Computed values

We ran SevenNet-l3i5 (machine-learned potential) on Ni4AuGa3 [P4/mmm] (remark: without LO-TO splitting) and found that its ω_max(Γ) is 244 cm⁻¹.

When monoclinic MgSbSe₂Br [#12] is calculated with PET-OMat-S (machine-learned potential) (remark: without LO-TO splitting), the ω_max(Γ) is 265 cm⁻¹.

We ran SevenNet-0 (machine-learned potential) on Mg2HgZn5Se8 [P3m1] (+3% uniaxial strain along [11-20], other dimensions held) (remark: without LO-TO splitting) and found that its ω_max(Γ) is 270 cm⁻¹.

We ran PET-OMAD-S (machine-learned potential) on Ti6In2O [Fm-3m] (remark: without LO-TO splitting) and found that its ω_max(Γ) is 469 cm⁻¹.

When tetragonal In₂AlP₂As [#119] (-0.8% (001) biaxial strain) is calculated with GFN1-xTB (tight binding) (remark: without LO-TO splitting), the ω_max(Γ) is 371 cm⁻¹.

We ran DFT-r2SCAN on hexagonal FrLaO₂ [#194] (fixed FrYO₂ cell) (remark: without LO-TO splitting) and found that its ω_max(Γ) is 492 cm⁻¹.

We ran PET-OMat-S (machine-learned potential) on orthorhombic IrPt₂Ni [#47] (remark: without LO-TO splitting) and found that its ω_max(Γ) is 212 cm⁻¹.

When gamma-indium monoselenide [#160] (sheared by +3.38% between the [11̄00] and [112̄0] axes) is calculated with DFT (LDA) (remark: without LO-TO splitting), the ω_max(Γ) is 230 cm⁻¹. As measured, unstrained InSe (gamma (layered), R3m) has a highest zone-centre phonon of 227 cm⁻¹ (Raman).

We ran DFT-PBEsol on hexagonal LuCuSi [#186] (+3% (0001) biaxial strain) (remark: without LO-TO splitting) and found that its ω_max(Γ) is 294 cm⁻¹.

We ran DFT-PBEsol on orthorhombic Ga₄NAs₃ [#25] (fixed Ga₄NP₃ cell) (remark: without LO-TO splitting) and found that its ω_max(Γ) is 587 cm⁻¹.

We ran r²SCAN+D3(BJ) on Sb4Se4TeS [P2/m] (-0.5% biaxial strain in the (001) plane) (remark: without LO-TO splitting) and found that its ω_max(Γ) is 211 cm⁻¹.

When trigonal AgSnGaF₆ [#149] (fixed NaSnGaF₆ cell) is calculated with DFT-r2SCAN (remark: without LO-TO splitting), the ω_max(Γ) is 537 cm⁻¹.

We ran DFT-r2SCAN on triclinic BaB₂SiTe₆ [#1] (remark: without LO-TO splitting) and found that its ω_max(Γ) is 553 cm⁻¹.

When tetragonal Be₂SnSiP₄ [#82] (+3% biaxial strain parallel to (001), zero out-of-plane strain) is calculated with DFT-r2SCAN (remark: without LO-TO splitting), the ω_max(Γ) is 539 cm⁻¹.

When hexagonal CaNi [#194] is calculated with DFT-PBEsol (remark: without LO-TO splitting), the ω_max(Γ) is 308 cm⁻¹.

When tellurobismuthite (bismuth telluride) (+3% uniaxial deformation along [112̄0], cell otherwise fixed) is calculated with SevenNet-l3i5+D3(BJ) (machine-learned potential) (remark: without LO-TO splitting), the ω_max(Γ) is 134 cm⁻¹. As measured, unstrained Bi2Te3 (R-3m) has a highest zone-centre phonon of 134 cm⁻¹ (single crystal, 298 K, A1g Raman mode, bulk, Raman spectroscopy).

When tetragonal TaMoRu₃Co₃ [#99] is calculated with DFT-PBEsol (remark: without LO-TO splitting), the ω_max(Γ) is 243 cm⁻¹.

We ran DFT-r2SCAN on rhombohedral Cd₃Zn₂Se₂Te₃ [#160] (-0.75% (0001) biaxial strain) (remark: without LO-TO splitting) and found that its ω_max(Γ) is 218 cm⁻¹.

When tetragonal TiCu₃ [#139] (fixed TiAl₃ cell) is calculated with HSE12s (remark: without LO-TO splitting), the ω_max(Γ) is 210 cm⁻¹.

We ran DFT (LDA) on CdHfO3 [R-3] (remark: without LO-TO splitting) and found that its ω_max(Γ) is 668 cm⁻¹.

When SiGe4C [P3m1] (+1.5% uniaxial strain along [1-100]) is calculated with PET-MAD-S 1.6 (machine-learned potential) (remark: without LO-TO splitting), the ω_max(Γ) is 639 cm⁻¹.

When trigonal Sr₂CaSe₃ [#164] is calculated with MACE-MPA-0 (machine-learned potential) (remark: without LO-TO splitting), the ω_max(Γ) is 225 cm⁻¹.

When trigonal Ba₃HfZr₂O₉ [#164] (sheared by +3.38% between the [0001] and [112̄0] axes) is calculated with DFT-HSE06 (remark: without LO-TO splitting), the ω_max(Γ) is 802 cm⁻¹.

We ran DFT-r2SCAN on Sr2CdO2Br2 [C2/m] (remark: without LO-TO splitting) and found that its ω_max(Γ) is 566 cm⁻¹.